At the HISS+SOC level, TaAg2Al2Ge (I4/mmm) shows a density of electronic states g(E) within roughly 0.4 eV on either side of the Fermi level of 0.274 states/eV per atom.

According to OFR2, HfS<sub>2</sub>Se<sub>2</sub>Ta (#12) ((100) biaxial strain, ε = -2.25%) has a density of electronic states g(E) within roughly 0.2 eV on either side of the Fermi level of 0.331 states/eV per atom.

At the r2SCAN level, As<sub>3</sub>Ga<sub>5</sub>In<sub>3</sub>N<sub>5</sub> (#25) shows a 589 nm reflectivity of 24.27 %, a RI at 589 nm of 2.907 and an imaginary refractive index (193 nm) of 2.016.

According to PET-OMAD-S (machine-learned potential), Nb2SiSTe (P3m1) (remark: doubtful: it includes the strain energy of another functional's geometry) has a formation energy of -0.6 eV/atom.

At the TPSS level, zinc-blende BeS (F-43m) (+2% biaxial strain in the (001) plane) shows a harmonic mean of the directional hole effective masses of 0.496 m0.

According to PBEsol, GeTi (#65) (remark: without LO-TO splitting) has a maximum zone-center phonon frequency (no LO-TO splitting) of 292 1/cm.

According to MACE-MPA-0 (machine-learned potential), NNi<sub>6</sub> (#162) has a formation energy of 0.0 eV/atom.

At the r2SCAN level, CuAg6Sb2 (P-62m) (remark: doubtful: the k-mesh, or the interpolation on it, may be too coarse) shows a density of electronic states g(E) within roughly 0.2 eV on either side of the Fermi level of 0.309 states/eV per atom.

According to PBEsol, Sr2CaSnO (P4/mmm) has a c<sub>44</sub> of 49.12 GPa, a ν<sub>VRH</sub> of 0.189, a polycrystalline longitudinal sound velocity of 4.780 km/s, a transverse sound velocity v<sub>t</sub> of the polycrystalline aggregate of 2.959 km/s and a Debye temperature derived from elastic moduli of 332.2 K.

At the DD-PBE0 level, C4F12O5Sb2 (C2/c) (at 4 GPa) shows a calculated direct band gap of 8.856 eV.

At the r2SCAN level, Ca2Pd2Zn (Immm) (+5.4% shear strain between [010] and [100]) shows a calculated bandgap of 0.0 eV.

According to PBEsol+D3, silver aluminate (AgAlO<sub>2</sub>) (#194) has an electron effective mass of 0.50 m0.

According to HSE06, MgCd3S4 (R-3m) has a calculated direct band gap of 1.814 eV.

At the r²SCAN+rVV10 level, SnSeS (P3m1) shows a calculated bandgap of 0.8 eV. When SnSeS (alloy, P-3m1) is measured, the band gap is 1.59 eV (nanostructure, diffuse reflectance).

According to PBEsol+DMFT, Co<sub>2</sub>GaPd<sub>2</sub>Sb (#187) has a calculated bandgap of 0.0 eV.

At the HSE06 level, MoNiRu<sub>2</sub> (#123) (uniaxially strained by +1.6% along [100]) shows a calculated bandgap of 0.0 eV.